Computed values

r²SCAN run on OsSiTe (P2/m) finished: calculated band gap = 0.0 eV
r²SCAN run on hurlbutite (Be2CaO8P2) finished: enthalpy of formation = -2.9 eV per atom
HSE run on CuH2K (I4/mcm) finished: calculated band gap = 1.4 eV
r²SCAN run on Al3Dy2La10Sn (Pm) finished: density = 6.47 g cm⁻³, energy above the convex hull of competing phases = 23 meV atom⁻¹, total density of states (TDOS) at EF = 0.85 per eV per atom
r²SCAN run on F6PbZn (R-3) finished: r2SCAN electronic dielectric constant = 2.69
linear response in r²SCAN run on HPd (F-43m) finished: EPC constant λ = 0.38
r²SCAN run on cubic AsB (F-43m) finished: bulk modulus B0 = 141 GPa; vs observed: bulk modulus 148 GPa (zinc blende)
r²SCAN+rVV10 run on I2Pb3Te2 (C2/m) finished: enthalpy of formation = -0.6 eV per atom
r²SCAN run on As4Ge4Ir6S9 (Cmc2_1) finished: volume = 17 A^3/atom
r²SCAN+rVV10 run on RbTe9 (C2), spin-restricted finished: enthalpy of formation = -0.1 eV per atom
r²SCAN+rVV10 run on Cs2O5Zr2 (C2/m) finished: enthalpy of formation = -3.0 eV per atom
HSE run on FN6Na3 (Immm) finished: magnetic moment per atom = 0.0 μB per atom
r²SCAN run on AsCsHg (C2/m) finished: magnetic moment per atom = 0.0 μB per atom
GGA-PBEsol run on ScMgRh2 (Fm-3m) finished: resistivity ρ at 300 K = 5 μΩ·cm
r²SCAN run on HfMnN2 (I4_1/amd) finished: maximum on-site magnetic moment = 3.87 μ_B, saturation magnetic polarisation Js = 1.16 T, magnitude of the spin polarization at the Fermi level = 6 %, lowest energy among non-FM spin configurations, referenced to FM = 13.4 meV per magnetic atom
r²SCAN with independent particles and HSE06's gap run on rhombohedral AlLaO3 finished: Abbe number = 45.8